| compound | space group | system | method | remark | result | experimental value |
|---|---|---|---|---|---|---|
| Ag2 Tl3 Zn3 | R32 | - | HSE06 hybrid DFT | - | calculated energy band gap 0.00 eV | - |
| orpiment (As2S3) | P21/c | -2% biaxial strain in the (010) plane | r2SCAN+D3(BJ) | - | largest S–ligand distance in the first coordination shell 2.288 Å; out-of-plane strain ε⊥ for the (010) orientation 1.046 % | - |
| Bi1 In2 Te6 Y1 | Cm | on the lattice of BiIn2SbTe6 | HSE06+D3(BJ) | - | calculated energy band gap 0.68 eV | - |
| LuCuCdAs2 | P3m1 | - | PET-MAD-S 1.6 (machine-learned potential) | - | enthalpy of formation -0.71 eV atom⁻¹ | - |
| α-Ta2C | - | +3.38% shear strain between [1-100] and [0001] | HSE06 hybrid DFT | doubtful: the k-mesh, or the interpolation on it, may be too coarse | DOS near EF (about ±0.2 eV) 0.179 states/eV per atom | - |
| Pb2Hf2ZrO8 | C2/m | at 20 GPa | DFT (PBEsol) | - | 50th-percentile optical transition energy 7.256 eV | - |
| chalcopyrite MgSiN2 | - | -1.2% biaxial strain in the (001) plane | PET-OMAD-S (machine-learned potential) | - | atomic volume 10.6 Å³/atom | - |
| Cl | Cmce | at 6 GPa | DFT-LDA | - | atomic volume 18.7 Å³/atom | Cl (Cmce) at ambient pressure: volume 29.12 Å³/atom (160 K, diffraction) |
| CuAu-ordered CuInS2 | P-4m2 | - | PET-OMAD-S (machine-learned potential) | - | atomic volume 20.8 Å³/atom | CuInS2 (I-42d): volume 21.20 Å³/atom (diffraction) |
| Mo3 Ta1 | Immm | -2% uniaxial strain along [001] | DFT (PBEsol) | - | atomic volume 15.7 Å³/atom | - |
| rhombohedral Al4C3 | R-3m | - | r2SCAN meta-GGA | - | unit-cell edge length a 3.334 Å; unit-cell parameter c 24.92 Å; volumetric mass density 2.988 g/cm^3; average distance from each atom to its closest neighbor 1.961 Å | a = 3.33, c = 24.94 Å (D71), density 2.99 g/cm³ (theoretical density) |
| Ba3 Bi2 S7 | I4/mmm | - | mBEEF | - | DOS near EF (about ±0.4 eV) 0.379 states/eV per atom | - |